First-principles data

Task: estimate the DD-r2SCANH result for InSiTe<sub>3</sub> [P-31m].
Answer: theoretical widest gap near the Fermi level 1.112 eV and theoretical gap between filled and empty levels 1.112 eV

Task: estimate the PBEsol result for a neutral V<sub>C</sub> center in Hf<sub>3</sub>NbCN<sub>2</sub> [Imm2] (35-atom host supercell).
Answer: density of states within about 0.4 eV of the Fermi level 0.456 states/eV per atom

Task: estimate the PET-MAD-S 1.6 (machine-learned potential) result for RuOs<sub>2</sub>Pd<sub>4</sub> [C2/m].
Answer: shear modulus (Hill average) 98.69 GPa, Young's modulus (Hill average) 257.4 GPa, highest zone-centre vibration of the computed cell 226.0 cm⁻¹, energy of mixing from Os3Pd4 and Ru3Pd4 in the C2/m structure 3.799 meV/atom, Poisson's ratio (Hill average) 0.304 and longitudinal speed of sound in a polycrystal 4.835 km/s

Task: estimate the EAM (force field) result for Au<sub>4</sub>Ag [C2/m] (remark: doubtful).
Answer: bulk modulus 157 GPa

Task: estimate the r2SCAN+SOC result for the (11-20) surface of Y2TeS [P63/mmc] (6.0 Å film).
Answer: theoretical band gap 0.0 eV

Task: estimate the HSE06 result for Cs<sub>2</sub>Rh<sub>2</sub>SeS<sub>3</sub> [Cm].
Answer: formation energy -0.9 eV/atom

Task: estimate the r2SCAN result for Na<sub>2</sub>MgIrO<sub>4</sub> [P2/m].
Answer: density of states within about 0.4 eV of the Fermi level 0.310 states/eV per atom, spin polarisation near the Fermi level -70.35 % and largest spin moment on one atom 0.532 μB

Q: What does r2SCAN give for Ag<sub>5</sub>Al<sub>2</sub> [R-3m]?
A: The volume is 17 Å³/atom.

Task: estimate the r2SCAN result for Zn<sub>3</sub>S<sub>2</sub>Se [P3m1].
Answer: volume 21 Å³/atom

Task: estimate the r2SCAN result for a neutral V<sub>Te</sub> center (next to 3 Ba, 2 Ca and 1 Sn) in Ba<sub>2</sub>CaSnTe<sub>4</sub> [P2/m] (relative to the pure elements, supercell of 32 atoms).
Answer: formation energy 3.9 eV

Task: estimate the TM result for the (0001) facet of Ta<sub>5</sub>Mo<sub>2</sub> [R-3m] (t<sub>film</sub> = 19.5 Å) (remark: doubtful: it includes the strain energy of another functional's geometry).
Answer: surface energy 3.8 J/m2

Task: estimate the PBEsol result for a neutral V<sub>Al</sub> center in YbCuAl<sub>2</sub> [C2/m] (36-atom host supercell) (remark: doubtful: the average over energy may be far from the value at the Fermi level itself, and can even change the other way).
Answer: density of states within about 0.4 eV of the Fermi level 2.686 states/eV per atom

Task: estimate the r2SCAN+SOC result for the (100) facet of AuCu<sub>5</sub> [Cmmm] (t<sub>film</sub> = 3.7 Å).
Answer: surface energy 1.6 J/m2

Task: estimate the BEEF-vdW result for the (100) facet of CaAlSi [I4<sub>1</sub>md] (t<sub>film</sub> = 4.2 Å) (remark: doubtful: the gap is so narrow that the bands may be crossed or inverted).
Answer: theoretical smallest direct gap 0.161 eV

Q: What does r2SCAN give for a (11-20) film of SrCuAs (about 8 Å thick (on the ordered crystal's own axes))?
A: The electron affinity is 2.8 eV.

Task: estimate the BEEF-vdW result for the (101) facet of UCuSb<sub>2</sub> [P4/nmm] (t<sub>film</sub> = 7.8 Å).
Answer: density of states within about 0.2 eV of the Fermi level 1.267 states/eV per atom, spin polarisation near the Fermi level 69.90 % and largest spin moment on one atom 2.540 μB

Task: estimate the LDA result for the (001) facet of PtSbAs [P2<sub>1</sub>/c] (t<sub>film</sub> = 6.3 Å).
Answer: work function 5.0 eV

Task: estimate the r2SCAN result for a neutral V<sub>H</sub> center in barium nitride hydride [R3m] (relative to the pure elements, supercell of 28 atoms).
Answer: formation energy 1.0 eV

Q: What does MS1 give for InGaS<sub>3</sub> [P6<sub>1</sub>]?
A: The theoretical widest gap near the Fermi level is 2.705 eV and the theoretical gap between filled and empty levels is 2.705 eV.
In the lab, it shows a band gap of 2.73 eV (imaging spectroscopic ellipsometry).

Task: estimate the PBEsol result for LiUN<sub>2</sub> [I4<sub>1</sub>/amd].
Answer: magnetic moment 0.2 μB/atom

Q: What does r2SCAN+rVV10 give for As substituting for P (3-fold site) in BaP3 [C2/m] (1 in 24)?
A: The substitution energy is 0.3 eV.

Q: What does r2SCAN give for ThCr2Si2-type BaRu<sub>2</sub>As<sub>2</sub> [I4/mmm]?
A: The lattice constant a is 4.165 Å and the lattice constant c is 12.40 Å.
In experiments on BaRu2As2 (I4/mmm), a = 4.152, c = 12.25 Å (ThCr2Si2-type tetragonal, 300 K, powder XRD).

Task: estimate the PET-OMAD-S (machine-learned potential) result for Ca2CuGe2 [C2/m].
Answer: shear modulus (Hill average) 40.48 GPa, Young's modulus (Hill average) 98.62 GPa, Poisson's ratio (Hill average) 0.218, longitudinal speed of sound in a polycrystal 4.916 km/s, transverse speed of sound in a polycrystal 2.951 km/s and elastic Debye temperature 354.3 K

Task: estimate the r2SCAN result for a neutral V<sub>Al</sub> center (site 5 of 7) in Al<sub>7</sub>P<sub>2</sub>As<sub>5</sub> [Cm] (42-atom host supercell).
Answer: mean outward shift of the defect site's first shell of neighbours -0.092 Å and largest shift of a host atom 0.217 Å